Calculations on intermetallic V₂Pt₃ in Immm, no. 71 with r²SCAN yield a heat of formation of -0.62 eV atom⁻¹.

Calculations on RbInTe in Cmcm with rev-vdW-DF2 yield a heat of formation of -0.68 eV atom⁻¹.

Calculations on Ag2HgGeTe2S2 in Fmm2 with r2SCAN+rVV10 yield a heat of formation of -0.15 eV atom⁻¹.

With r2SCAN+rVV10, we obtain for HgCN₅H₂ in P2₁/c, no. 14 a heat of formation of 0.11 eV atom⁻¹.

Measurements on NbCo3 (phase not stated) find a formation enthalpy of -0.153 eV/atom (298 K). Calculations on L12 NbCo₃ (no spin) with r²SCAN yield a heat of formation of 0.02 eV atom⁻¹.

Calculations on strontium nickel germanide (SrNi₂Ge) in P6₃/mmc, no. 194 with GGA-PBEsol yield a heat of formation of -0.43 eV atom⁻¹.

With r²SCAN, we obtain for calcium nickel germanide (CaNi₂Ge) in P6₃/mmc, no. 194 a heat of formation of -0.45 eV atom⁻¹.

Calculations on intermetallic Ba₅Sn₃ in I4/mcm, no. 140 with r²SCAN yield a heat of formation of -0.77 eV atom⁻¹.

Calculations on Zr3AlN in Pm-3m with r2SCAN+rVV10 yield a heat of formation of -0.99 eV atom⁻¹.

With r²SCAN, we obtain for magnesium nickel phosphide (Mg₅Ni₉P₇) in P6̄, no. 174 a heat of formation of -0.64 eV atom⁻¹.

Calculations on Co₄GeB in Pnma, no. 62 with r²SCAN yield a heat of formation of -0.05 eV atom⁻¹.

Calculations on ordered Ga₀.₅Al₀.₅N in P3m1, no. 156 with HSE yield a heat of formation of -1.03 eV atom⁻¹.

With r2SCAN+rVV10, we obtain for CaSi₂B₂O₈ in P1̄, no. 2 a heat of formation of -2.89 eV atom⁻¹.

Calculations on Al2WO6 in P-31m with HSE yield a heat of formation of -2.63 eV atom⁻¹.

In the lab, Na2ZnO2 (phase not stated) shows a formation enthalpy of -188 kcal/mol (298 K). Calculations on sodium zinc oxide (Na₂ZnO₂) in P2₁/c, no. 14 with r²SCAN yield a heat of formation of -1.54 eV atom⁻¹.

In experiments on YAl3 (P63/mmc), the formation enthalpy is -186 kJ/mol (give or take 0.019, at 298 K, by high-temperature Calvet calorimetry). Calculations on L12 YAl₃ with r²SCAN yield a heat of formation of -0.44 eV atom⁻¹.

In experiments on TeO2 (P41212), the formation enthalpy is -322.6 kJ/mol (298 K). With r2SCAN+U+rVV10, we obtain for α-TeO₂ a heat of formation of -1.16 eV atom⁻¹.

With r²SCAN, we obtain for Gd2NCl3 in P-1 a heat of formation of -2.42 eV atom⁻¹.

As measured, Ti2O3 (β, R-3c) has a formation enthalpy of -1520.9 kJ/mol (298 K). Calculations on Th2S3-type Ti₂O₃ with r2SCAN+rVV10 yield a heat of formation of -3.24 eV atom⁻¹.

With r²SCAN, we obtain for hafnium gold nitride (Hf₂AuN) in P6₃/mmc, no. 194 a heat of formation of -1.18 eV atom⁻¹.

With r2SCAN+rVV10, we obtain for SrMg8Zn3Te12 in P1 a heat of formation of -0.93 eV atom⁻¹.

Calculations on MgHg2CdS4 in I-42m with HSEsol yield a heat of formation of -0.71 eV atom⁻¹.

With r²SCAN, we obtain for intermetallic Ti₂AuBe₂ in P4/mbm, no. 127 a heat of formation of -0.39 eV atom⁻¹.

With r²SCAN, we obtain for erbium lead carbide (Er₄Pb₂C) in I4/mmm, no. 139 a heat of formation of -0.77 eV atom⁻¹.

With r2SCAN+U, we obtain for titanium vanadium tungsten oxide (Ti₇V₁₆WO₃₂) in I4̄2m, no. 121 a heat of formation of -2.59 eV atom⁻¹.

Calculations on Ti₁₆SiC₈As₇ in P6̄m2, no. 187 with r²SCAN yield a heat of formation of -0.98 eV atom⁻¹.

Calculations on Ca₇Zn₂₄GeO₃₂ in P1, no. 1 (no spin) with B3LYP yield a heat of formation of -1.91 eV atom⁻¹.

With r²SCAN, we obtain for SrAg2Si2 in I4/mmm a heat of formation of -0.31 eV atom⁻¹.

With r2SCAN+D4, we obtain for Bi₇Ge₈SbTe₂₀ in P3m1, no. 156 a heat of formation of -0.14 eV atom⁻¹.

Calculations on cadmium aluminum sulfide (Cd₂Al₂S₅) in R3m, no. 160 with r2SCAN+rVV10 yield a heat of formation of -0.91 eV atom⁻¹.

With r2SCAN+rVV10, we obtain for lanthanum rhodium bromide (La₄Rh₂Br₃) in P3̄m1, no. 164 a heat of formation of -1.43 eV atom⁻¹.

With r²SCAN, we obtain for intermetallic BaPt in Fm3̄m, no. 225 a heat of formation of -0.75 eV atom⁻¹.